* GdNbO4 (C2/c), -2% uniaxial strain along [010]: DFT (PBEsol) net magnetic moment μ 1.17 Bohr magnetons per atom
* Ti4MgSiC2 (P-6m2, no. 187): DFT (PBEsol) atomic volume 13.8 Å3/atom
* ordered Mg0.4Hg0.6Te (I-4m2, no. 119), +0.8% isotropic strain within the (001) plane: DFT (PBEsol) energy difference ΔE with respect to the unstrained lattice 0.499 meV per atom, ⟨σ∥⟩ (tension positive) 0.292 GPa
* VNi2Al intermetallic (P4/mmm, no. 123), +2% isotropic strain within the (001) plane: vdW-DF-cx (remark: without LO-TO splitting) maximum zone-center phonon frequency (no LO-TO splitting) 326 cm-1
* Rb2K2CdBi2 intermetallic (R-3m, no. 166), +2% biaxial strain parallel to (10-10), zero out-of-plane strain: SevenNet-l3i5 (machine-learned potential) energy difference ΔE with respect to the unstrained lattice 2.702 meV per atom, ⟨σ∥⟩ (tension positive) 0.405 GPa
* Pb4Ga4GeS12 (P-421c, no. 114), +3.6% isotropic strain within the (001) plane: DFT (r2SCAN) atomic volume 25.3 Å3/atom [lab value: unstrained Pb4Ga4GeS12 (P-421c): volume = 23.43 Å³/atom (293 K, diffraction)]
* Rb3KCa2Pb2 (Pm), +0.5% biaxial strain in the (100) plane: DFT (r2SCAN) energy difference ΔE with respect to the unstrained lattice 0.086 meV per atom, ⟨σ∥⟩ (tension positive) 0.072 GPa
* RbAlP (rubidium aluminum phosphide) (C2/m, no. 12): PET-OMAD-S (machine-learned potential) atomic volume 25.1 Å3/atom